DFT results

- tetragonal ZrO2: GW (G0W0@PBE) calculated minimum direct energy gap 5.595 eV [experiment: ZrO2 (tetragonal, P42/nmc): smallest direct gap = 5.87 eV (film, nanostructure, 5 nm layers in Al2O3 nanolaminate, Al2O3 absorption subtracted, optical transmission and reflection)]
- wurtzite CuCl in P63mc: RPBE calculated minimum direct energy gap 0.574 eV [experiment: CuCl (zincblende, F-43m): band gap = 3.4 eV]
- SnGe3O8 in P2, +2% uniaxial deformation along [001]: GW (G0W0@PBEsol) calculated minimum direct energy gap 3.141 eV
- Mg2Ge2N3Cl3 in R3: mBJ calculated minimum direct energy gap 2.996 eV
- AlBN2 in P-6m2: rev-vdW-DF2 calculated minimum direct energy gap 2.972 eV
- GeSi2 in C2/m: GW (G0W0@PBE) calculated minimum direct energy gap 0.880 eV
- SnSiO4 in C222_1, (001) in-plane biaxial strain of +1%: DFT-PBEsol calculated minimum direct energy gap 3.031 eV
- AlInN2 in Cm, (001) in-plane biaxial strain of +1.5%: DFT-HSE06 calculated minimum direct energy gap 2.313 eV [experiment: Al0.5In0.5N (alloy, wurtzite, P63mc): optical gap = 2.56 eV (film, sputtered on sapphire, degenerate n-type 10^20-10^21 cm-3, Burstein-Moss shifted)]
- K5CuSb2 in R-3m, (0001) in-plane biaxial strain of -2.4%: vdW-DF-cx calculated minimum direct energy gap 1.266 eV
- Ga3AlP2As2 in Amm2: GW (G0W0@PBE) calculated minimum direct energy gap 1.816 eV
- InAlO3 in R3: HSE06@PBE calculated minimum direct energy gap 4.370 eV
- InGaO3 II, (11-20) in-plane biaxial strain of -4.5%: GW (G0W0@PBE) calculated minimum direct energy gap 3.776 eV [experiment: unstrained InGaO3 (β-Ga2O3 type, C2/m): band gap = 3.3 eV (approximate)]
- AgBiOTe in P4/nmm: optB88-vdW (remark: doubtful: the gap is so narrow that the bands may be crossed or inverted) calculated minimum direct energy gap 0.481 eV
- ScAl2InO6 in R3: r2SCAN0 calculated minimum direct energy gap 6.247 eV
- InY3Al2N6 in Cm: DFT (LDA) calculated minimum direct energy gap 1.409 eV
- Sn3S2Se4 in R3, at 2 GPa: GW (G0W0@PBE) calculated minimum direct energy gap 1.213 eV
- GeSiO4 in Cmmm, (001) in-plane biaxial strain of +1%: mBJ calculated minimum direct energy gap 4.652 eV
- SnSi3 in P-4m2, applied [100]–[001] shear of +3.6%: DFT-PBE (remark: doubtful: the gap is so narrow that the bands may be crossed or inverted) calculated minimum direct energy gap 0.472 eV
- Cs2TeSe2 in Cmc2_1, +1.6% uniaxial deformation along [010]: r2SCAN0 calculated minimum direct energy gap 2.442 eV
- Pb2ZrTiO6 in P4mm, -3% biaxial strain in (001), no Poisson relaxation: DFT-HSE06 calculated minimum direct energy gap 3.719 eV
- paraelectric hexagonal YGaO3: DFT (LDA) calculated minimum direct energy gap 2.837 eV
- ZrSiO4 in I-4m2, constrained to the ZrTiO4 lattice: GW (G0W0@PBE) calculated minimum direct energy gap 5.190 eV
- GaAl3N4 in P-43m: GW (G0W0@PBEsol) calculated minimum direct energy gap 4.774 eV [experiment: Al0.75Ga0.25N (alloy, wurtzite, P63mc): band gap = 5.25 eV (film, 300 K, deep-UV photoluminescence)]
- AgNO3 in R3m: PBE0@PBE calculated minimum direct energy gap 4.920 eV
- Rb3Ge3Br2ClI6 in Cm, (001) in-plane biaxial strain of +0.75%: DFT-PBEsol calculated minimum direct energy gap 0.493 eV
- BaTiO3 in Amm2: DFT (LDA) calculated minimum direct energy gap 2.211 eV [experiment: BaTiO3 (tetragonal, P4mm): smallest direct gap = 3.13 eV (single crystal, 298 K, from k^2 extrapolation, optical absorption edge)]
- ferroelectric LiTaO3: DFT-PBEsol calculated minimum direct energy gap 3.726 eV [experiment: smallest direct gap = 4.9 eV (298 K)]
- In3Ga2AlSb6 in C222: HSE06+D3(BJ)-ATM calculated minimum direct energy gap 0.657 eV
- Al3PAs2 in I-4m2: DFT-r2SCAN calculated minimum direct energy gap 2.199 eV
- YAlTaNbO8 in P2, +2% axial strain along [010] at fixed cross-section: PBE0@PBE calculated minimum direct energy gap 6.189 eV
- Ga2Al5As7 in C2, C2 chemical order, 43% hetero-pairs: DFT-PBE calculated minimum direct energy gap 1.669 eV
- Sn2TiGeS4Se4 in C2: DFT-r2SCAN calculated minimum direct energy gap 1.344 eV